DFT results

bcc Fe by revPBE -> V/N 12 Å³/atom [measured: volume = 11.78 Å³/atom (diffraction)]
KI (space group Pm-3m), +1.6% biaxial strain in the (110) plane by GW (G0W0@LDA) -> calculated E_g 5.2 eV [measured: unstrained KI (rocksalt, Fm-3m): band gap = 6.2 eV]
C (space group Cmcm) by GFN1-xTB (tight binding) -> V/N 6 Å³/atom [measured: C (Fd-3m): volume = 5.67 Å³/atom (293 K, diffraction)]
WS₂ (space group No. 194) by HSE06 -> calculated minimum direct band gap 2.396 eV [measured: smallest direct gap = 2.0 eV (300 K, A exciton transition energy, exciton binding not added)]
Ge₂Sb₂S₅ (space group No. 164), on the lattice of Ge2Ga2S5 by rev-vdW-DF2 (remark: doubtful) -> DOS within ~0.2 eV of E_F 0.046 states/eV per atom
ScSn3Si4 (space group Pm-3m), -1.5% biaxial strain in the (001) plane by GFN1-xTB (tight binding) -> E(ε) − E(0) 7.923 meV atom⁻¹, average in-plane stress (tensile positive) -5.083 GPa
Li₄H₃O₃I (space group No. 11) by PBE -> density 2.255 g/cm³, mean distance to the closest neighbouring atom 1.495 Å, length of lattice vector a 5.517 Å, cell parameter along the b axis 7.888 Å, c-axis lattice parameter 6.973 Å, conventional unit cell angle β 93.21 degrees
WSTe (space group No. 160), at 4 GPa by LDA -> hole effective mass (harmonic mean over directions) 0.702 m_e
ZnMgSi₂As₄ (space group No. 82), -1.2% uniaxial strain along [110] by HSE06@PBE -> calculated minimum direct band gap 1.872 eV
HfSi₄C₃Ge₂ (space group No. 160) by r²SCAN -> DOS within ~0.2 eV of E_F 0.226 states/eV per atom
TaFePb₂O₆ (space group No. 123), -2% biaxial strain in the (100) plane by MACE-MPA-0 (machine-learned potential) -> E(ε) − E(0) 10.47 meV atom⁻¹, average in-plane stress (tensile positive) -6.532 GPa
Zr4S5Se3, sheet, +3.2% biaxial strain in its plane by LDA -> ionisation energy 6.3 eV
InBN₂ (space group No. 156) by PBEsol -> calculated E_g 0.9 eV
W4Se7Te (space group Cm) by GFN1-xTB (tight binding) -> V/N 19 Å³/atom
Zn3S2Se (space group P3m1) by optB88-vdW -> hole effective mass (harmonic mean over directions) 0.390 m_e
AlGaNAs (space group No. 156), -3% biaxial strain in the (0001) plane, other dimensions held by PET-OMAD-S (machine-learned potential) -> E(ε) − E(0) 20.03 meV atom⁻¹, average in-plane stress (tensile positive) -7.258 GPa
PdAu3Sn (space group P3m1), -2.25% biaxial strain in the (0001) plane by PET-OMAD-S (machine-learned potential) -> E(ε) − E(0) 8.861 meV atom⁻¹, average in-plane stress (tensile positive) -2.940 GPa
InGa2ScN4 (space group P-42m) by HSE06 -> calculated minimum direct band gap 3.008 eV
MgTlVO4 (space group Pnma) by PBE+U -> net spin moment 0.0 Bohr magnetons per atom
WCa₂TeO₈ (space group No. 82) by PBEsol -> conduction-band effective mass 1.12 m_e
Nb₅TaP₆ (space group No. 44), +2.4% biaxial strain in the (010) plane by PBE -> DOS within ~0.4 eV of E_F 0.276 states/eV per atom, E(ε) − E(0) 16.89 meV atom⁻¹, average in-plane stress (tensile positive) 7.060 GPa
L10 PtFe, -1.6% biaxial strain in the (001) plane by MEAM (force field) (remark: without LO-TO splitting) -> highest phonon wavenumber at q = 0 (without LO–TO splitting) 225 1/cm
α-V₂O₅ (space group No. 59) by PBEsol -> B_0 57 GPa [measured: bulk modulus = 50 GPa]
AlRh₂Ir (space group No. 123), on the lattice of IrCo2Al by PBE -> DOS within ~0.2 eV of E_F 0.951 states/eV per atom, ⟨v_F⟩ 3.799 10⁵ m/s
rutile NbO₂, at 6 GPa by PBEsol -> calculated E_g 0.0 eV [measured: NbO2 (I41/a) at ambient pressure: band gap = 0.88 eV]
HfZr3O8 (space group I-42m), at 6 GPa by PBE -> calculated minimum direct band gap 4.226 eV
BeTeO₄ (space group No. 82) by PBEsol -> calculated minimum direct band gap 3.034 eV
TiZr₂HfO₈ (space group No. 35), +0.8% biaxial strain in the (001) plane by PBEsol -> V/N 12 Å³/atom
BaSrPd4Sb4 (space group C2/m) by PET-OMAD-S (machine-learned potential) (remark: without LO-TO splitting) -> highest phonon wavenumber at q = 0 (without LO–TO splitting) 190 1/cm
TeSe₃ (space group No. 123), +1.6% uniaxial strain along [001], other dimensions held by LDA -> lowest zone-center optical phonon frequency (negative if imaginary) 62.63 1/cm
PtIr₃ (space group No. 65), +1.6% uniaxial strain along [100] by PET-OMAD-S (machine-learned potential) -> V/N 14 Å³/atom
AlScO₃ (space group No. 127) by PBEsol -> hole effective mass (harmonic mean over directions) 0.683 m_e